Formula; Space group; System; Functional; Result; observed
L12 PdCu3; Pm-3m; at 3 GPa; rSCAN; volume 12.2 Å³/atom; PdCu3 (Pm-3m) at ambient pressure: volume = 12.56 Å³/atom (diffraction)
Ir2RhAg; #25; -; PET-OMat-S (machine-learned potential); lowest optical phonon at the zone centre (negative if imaginary) 101.0 cm⁻¹; -